Simulation summary

La2S2Te [I4/mmm]
functional: HSE06@PBE
computed band gap: 2.02 eV

galena (lead sulfide)
functional: GW (G0W0 from PBE)
computed band gap: 0.62 eV
observed: band gap = 0.42 eV (NaCl type)

alpha-zinc phosphide [#137], +1% biaxial strain in the (100) plane
functional: DFT-PBEsol
computed band gap: 0.18 eV
observed: unstrained Zn3P2 (P42/nmc): band gap = 1.5 eV

cubic strontium titanate [#221], -1% uniaxial strain along [001]
functional: DFT-PBE
computed band gap: 1.83 eV
observed: unstrained SrTiO3 (Pm-3m): band gap = 3.2 eV (powder, photoelectrochemical photocurrent spectrum)

Sb2IrCoO6 [P4mm]
functional: BLYP
computed band gap: 0.00 eV

ordered FeS₀.₇₅Te₀.₂₅ [#99]
functional: vdW-DF
computed band gap: 0.00 eV

AgCd₂CCl [#123], +0.75% shear strain between [100] and [001]
functional: DFT-PBE
computed band gap: 0.68 eV

HfZrCN [#156], on the lattice of HfMoCN
functional: rSCAN
computed band gap: 0.00 eV

rocksalt lead selenide
functional: DFT-PBEsol
computed band gap: 0.35 eV
observed: band gap = 0.27 eV (approximate)

ordered WSe₁.₅Te₀.₅ [#31]
functional: GW (G0W0 from PBEsol)
computed band gap: 1.08 eV

Pb₂FeBiO₆ [#123], on the lattice of Pb2FeNbO6
functional: DFT-PBEsol
computed band gap: 0.00 eV

HgPBr [Cm], +1.5% biaxial strain in the (001) plane, other dimensions held
functional: PBE+D3(BJ)
computed band gap: 0.00 eV